Calculated properties

| formula | symmetry | functional | result | observed |
|---|---|---|---|---|
| S2 Sr1 Zn1 | Pnma | r2SCAN | dE_g/dP -105 meV/GPa; calculated band-gap deformation potential dE_g/d ln V 4.58 eV; calculated dE_g^dir/d ln V 4.58 eV; bulk modulus −V(∂P/∂V) 43.7 GPa | - |
| KLiBeF4 | P63 | r2SCAN | dE_g/dP 89.1 meV/GPa; calculated band-gap deformation potential dE_g/d ln V -3.37 eV; calculated dE_g^dir/d ln V -3.62 eV; bulk modulus −V(∂P/∂V) 37.8 GPa | - |
| BaCu2F8 | I-4 | r2SCAN | dE_g/dP -16.5 meV/GPa; calculated band-gap deformation potential dE_g/d ln V 0.47 eV; calculated dE_g^dir/d ln V 0.69 eV; bulk modulus −V(∂P/∂V) 28.5 GPa | - |
| BaSr3Sb2O | I4mm | r2SCAN+rVV10 | dE_g/dP -49.6 meV/GPa; calculated band-gap deformation potential dE_g/d ln V 2.06 eV; calculated dE_g^dir/d ln V 2.06 eV; bulk modulus −V(∂P/∂V) 41.5 GPa | - |
| AgAuIn2S4 | I-42m | r2SCAN+rVV10 | dE_g/dP 24.1 meV/GPa; calculated band-gap deformation potential dE_g/d ln V -1.64 eV; calculated dE_g^dir/d ln V -1.64 eV; bulk modulus −V(∂P/∂V) 67.9 GPa | - |
| C12H38B4N2O6 | P-1 | r2SCAN+rVV10 | dE_g/dP 58.7 meV/GPa; calculated band-gap deformation potential dE_g/d ln V -0.65 eV; calculated dE_g^dir/d ln V -0.88 eV; bulk modulus −V(∂P/∂V) 11.1 GPa | - |
| Al1 La3 Se6 | Cmc2$_1$ | r2SCAN+rVV10 | dE_g/dP -18.3 meV/GPa; calculated band-gap deformation potential dE_g/d ln V 0.98 eV; calculated dE_g^dir/d ln V 0.98 eV; bulk modulus −V(∂P/∂V) 53.5 GPa | - |
| Be2PN3 | Cmc21 | r2SCAN | dE_g/dP -1.5 meV/GPa; calculated band-gap deformation potential dE_g/d ln V 0.36 eV; calculated dE_g^dir/d ln V 1.03 eV; bulk modulus −V(∂P/∂V) 231 GPa | - |
| CuInSe2 | I-42m | r2SCAN+rVV10 | dE_g/dP 34.7 meV/GPa; calculated band-gap deformation potential dE_g/d ln V -0.93 eV; calculated dE_g^dir/d ln V -3.16 eV; bulk modulus −V(∂P/∂V) 26.7 GPa | CuInSe2 (I-42d): pressure slope of the gap = 28 meV/GPa; CuInSe2 (I-42d): bulk modulus = 72 GPa (X-ray diffraction in a diamond anvil cell) |
| Bi2 Se3 | P-3m1 | r2SCAN+rVV10 | dE_g/dP -120 meV/GPa; calculated band-gap deformation potential dE_g/d ln V 3.75 eV; calculated dE_g^dir/d ln V 3.75 eV; bulk modulus −V(∂P/∂V) 31.3 GPa | Bi2 Se3 (R-3m): bulk modulus = 32.9 GPa (powder, equation-of-state fit) |
| Br3 Ca1 K1 | Pnma | r2SCAN+rVV10 | dE_g/dP 137 meV/GPa; calculated band-gap deformation potential dE_g/d ln V -2.90 eV; calculated dE_g^dir/d ln V -2.90 eV; bulk modulus −V(∂P/∂V) 21.1 GPa | - |
| C$_{10}$H$_8$N$_2$O$_6$V$_2$Zn | P-1 | r2SCAN+rVV10 | dE_g/dP -104 meV/GPa; calculated band-gap deformation potential dE_g/d ln V 2.26 eV; calculated dE_g^dir/d ln V 2.14 eV; bulk modulus −V(∂P/∂V) 21.8 GPa | - |
| TeSe | P212121 | r2SCAN+rVV10 | dE_g/dP -327 meV/GPa; calculated band-gap deformation potential dE_g/d ln V 3.18 eV; calculated dE_g^dir/d ln V 2.53 eV; bulk modulus −V(∂P/∂V) 9.7 GPa | - |
| B1 F8 N1 | Pbcm | r2SCAN+rVV10 | dE_g/dP 104 meV/GPa; calculated band-gap deformation potential dE_g/d ln V -1.92 eV; calculated dE_g^dir/d ln V -2.42 eV; bulk modulus −V(∂P/∂V) 18.5 GPa | - |
| Cs2 S3 Si1 | C2/m | r2SCAN+rVV10 | dE_g/dP 35.8 meV/GPa; calculated band-gap deformation potential dE_g/d ln V -0.68 eV; calculated dE_g^dir/d ln V -1.04 eV; bulk modulus −V(∂P/∂V) 18.9 GPa | - |
| Ag1 O5 Se2 | C2/c | r2SCAN+rVV10 | dE_g/dP -10.8 meV/GPa; calculated band-gap deformation potential dE_g/d ln V 0.29 eV; calculated dE_g^dir/d ln V 0.29 eV; logarithmic volume derivative of the magnetic moment -0.41; bulk modulus −V(∂P/∂V) 27.0 GPa | - |
| Ba1 La2 S4 | Cmcm | r2SCAN+rVV10 | dE_g/dP -42.9 meV/GPa; calculated band-gap deformation potential dE_g/d ln V 2.50 eV; calculated dE_g^dir/d ln V 2.58 eV; bulk modulus −V(∂P/∂V) 58.2 GPa | - |
| Ag1 As1 Sr1 | P6$_3$/mmc | r2SCAN | dE_g/dP 63.7 meV/GPa; calculated band-gap deformation potential dE_g/d ln V -3.30 eV; calculated dE_g^dir/d ln V -3.30 eV; bulk modulus −V(∂P/∂V) 51.8 GPa | - |
| H6 O6 P3 Yb1 | C2/m | r2SCAN+rVV10 | dE_g/dP -12.7 meV/GPa; calculated band-gap deformation potential dE_g/d ln V 0.21 eV; calculated dE_g^dir/d ln V 0.20 eV; logarithmic volume derivative of the magnetic moment 0.00; bulk modulus −V(∂P/∂V) 16.6 GPa | - |
| C$_3$H$_{10}$Cu$_2$N$_{14}$ | P-1 | r2SCAN+rVV10 | dE_g/dP -2.1 meV/GPa; calculated band-gap deformation potential dE_g/d ln V 0.04 eV; calculated dE_g^dir/d ln V 0.02 eV; logarithmic volume derivative of the magnetic moment 0.05; bulk modulus −V(∂P/∂V) 17.7 GPa | - |
| C$_{24}$H$_{40}$O$_2$ | P-1 | r2SCAN+rVV10 | dE_g/dP 3.0 meV/GPa; calculated band-gap deformation potential dE_g/d ln V -0.04 eV; calculated dE_g^dir/d ln V -0.04 eV; bulk modulus −V(∂P/∂V) 11.7 GPa | - |
| C$_5$H$_4$N$_2$O$_5$Pb | P2$_1$/c | r2SCAN+rVV10 | dE_g/dP -69.5 meV/GPa; calculated band-gap deformation potential dE_g/d ln V 1.43 eV; calculated dE_g^dir/d ln V 1.54 eV; bulk modulus −V(∂P/∂V) 20.5 GPa | - |
| Ag1 La1 Mo2 O8 | I-4 | r2SCAN | dE_g/dP -46.8 meV/GPa; calculated band-gap deformation potential dE_g/d ln V 3.80 eV; calculated dE_g^dir/d ln V 3.90 eV; bulk modulus −V(∂P/∂V) 81.2 GPa | - |
| Cu1 K5 Sb2 | R-3m | r2SCAN+rVV10 | dE_g/dP 208 meV/GPa; calculated band-gap deformation potential dE_g/d ln V -3.86 eV; calculated dE_g^dir/d ln V -4.14 eV; bulk modulus −V(∂P/∂V) 18.5 GPa | - |